DFT results

crystal & space group & system & method & average volume per atom [A^3/atom] & experiment \\
\hline
tetragonal Au2CdSnTe4 & #121 & - & HSE06 & 33.2 & - \\
Mg2Si & Fm-3m & -1% biaxial strain in the (111) plane & GGA-PBEsol & 20.7 & unstrained Mg2Si (Fm-3m): volume 21.34 Å³/atom (diffraction) \\